First-principles data

Formula & Space group & Functional & Remark & E_form [eV per atom] & experiment \\
\hline
HfZrTiS₆ & Cm & rVV10 & - & -1.6 & - \\
LaCuN & P4/nmm & PET-MAD-S 1.6 (machine-learned potential) & - & -0.8 & - \\
Mg2ScWS3O3 & P1 & WC & doubtful: it includes the strain energy of another functional's geometry & -1.8 & - \\
MgSc2Se & R-3m & MS2 & - & -0.8 & - \\
WAl₅ & P6₃22 & HSE06 & doubtful: it includes the strain energy of another functional's geometry & -0.2 & - \\
ScTaC₂ & R3̄m & PET-OMat-S (machine-learned potential) & - & -0.7 & - \\
Si₂CGe & P6₃mc & r2SCAN & - & 0.3 & - \\
ScZrIr2 & P4/mmm & PBEsol & - & -0.9 & - \\
Ru2Ag & P-6m2 & RPA@PBEsol & doubtful: it includes the strain energy of another functional's geometry & 0.3 & - \\
Cd₂PbZnSTe₃ & Amm2 & r2SCAN & - & -0.5 & - \\
B₄Se₄Cl₃F & Amm2 & r2SCAN+D3(BJ) & - & -0.8 & - \\
ZrPt₂O₆ & P3̄1m & BLYP & - & -1.6 & - \\
In₂Ga₂Te₃Se₃ & Cm & HSE06+D3(BJ) & - & -0.5 & - \\
BaRhGeSi₂ & I4mm & PBEsol & - & -0.6 & - \\
Sn₆S₃TeSe₂ & Cm & PBEsol & - & -0.4 & - \\
Rb₂InScS₄ & P2/m & optPBE-vdW & - & -1.5 & - \\
pyrite-type PtAs₂ & - & PBEsol & - & -0.6 & formation enthalpy = -175.7 kJ/mol, or -0.6071 eV/atom (powder, 298 K, torsion effusion decomposition pressures) \\
Hf₂ZrTa₃Ti₆ & Cmmm & optB88-vdW & doubtful: it includes the strain energy of another functional's geometry & 0.1 & - \\
NaCaCdInBr₆ & R3 & optPBE-vdW & - & -1.6 & - \\
ZrNiSi & C2/m & HSE06 & - & -0.9 & - \\
Au₃Ag & Cmmm & MS-PBEl & doubtful: it includes the strain energy of another functional's geometry & 0.0 & - \\
LaPd2Ga & P63/mmc & HSE06 & - & -1.0 & - \\
Ru₃IrGeSi₃ & R3 & r2SCAN & - & -0.5 & - \\
CdZn₅S₄Se₂ & P3m1 & PBEsol & - & -0.7 & - \\
Ga2Al3N5 & R3m & SG4 & - & -1.0 & - \\
Hf3C2F & P-3m1 & LDA & - & -1.4 & - \\
MgTl₂S₄ & R3̄m & HSE06+D3(BJ) & - & -0.7 & - \\
CdPb3Te4 & Pmm2 & PET-OMat-S (machine-learned potential) & - & -0.4 & - \\
TiRh & Cmmm & RPA@r2SCAN & - & -0.8 & TiRh (phase not stated): formation enthalpy = -143 kJ/mol, or -0.741 eV/atom (calorimetry at 1400 K, high-temperature mixing calorimetry) \\
AuRhCuZn & F4̄3m & WC & - & -0.2 & - \\
Zr₂CuAl & Pmmm & PBEsol & - & -0.3 & - \\
RbCO₃ & R3̄c & HSE06 & - & -1.3 & - \\